Computed values

When CaMgZn2Se4 (Imm2) is calculated with PBEsol, the volume per atom is 27 Å³ per atom.
When AgZr$_4$Hf (P4/mmm) is calculated with rMS-RPBEl, the volume per atom is 22 Å³ per atom.
We ran r2SCAN on In$_3$Ni$_2$Mn (P4/mmm) and found that its volume per atom is 16 Å³ per atom.
We ran r2SCAN on Zr$_4$P$_3$O (Cmmm) and found that its volume per atom is 17 Å³ per atom.
As measured, NiLuSb (F-43m) has a volume of 20.04 Å³/atom (diffraction). We ran r2SCAN on MgAgAs-type NiLuSb and found that its volume per atom is 20 Å³ per atom.
When RbLi3Ga4H4 (Pm) is calculated with r2SCAN, the volume per atom is 19 Å³ per atom.
We ran r2SCAN on Ba2SrFeO6 (Fm-3m) and found that its volume per atom is 15 Å³ per atom.
We ran r2SCAN on AgPt$_4$Ca$_2$Sb$_3$ (P$\bar{4}$m2) and found that its volume per atom is 22 Å³ per atom.
We ran PBEsol on ordered Hg$_{0.375}$Mg$_{0.625}$S$_{0.875}$Se$_{0.125}$ (P3m1) (-1% biaxial strain in the (0001) plane) and found that its volume per atom is 24 Å³ per atom.
When CaPdP (P63/mmc) is calculated with MACE-MPA-0 (machine-learned potential), the volume per atom is 20 Å³ per atom.
When Rh$_4$TiMg$_3$ (P4/mmm) (+3.6% uniaxial strain along [001]) is calculated with r2SCAN, the volume per atom is 15 Å³ per atom.
When Au$_5$Cu (C2/m) is calculated with PET-OMat-S (machine-learned potential), the volume per atom is 17 Å³ per atom.
When ordered LiNbSe$_{0.5}$Te$_{1.5}$ (P3m1) (at 4 GPa) is calculated with r2SCAN, the volume per atom is 20 Å³ per atom.
When RhLu$_3$O (R$\bar{3}$c) is calculated with PBEsol, the volume per atom is 18 Å³ per atom.
We ran GFN1-xTB (tight binding) on ordered Ga$_{0.6}$Al$_{0.4}$As (I$\bar{4}$m2) and found that its volume per atom is 23 Å³ per atom.
We ran HSE06 on Sn$_3$GaPt$_2$Ca$_2$ (Cm) (at 1.5 GPa) and found that its volume per atom is 21 Å³ per atom.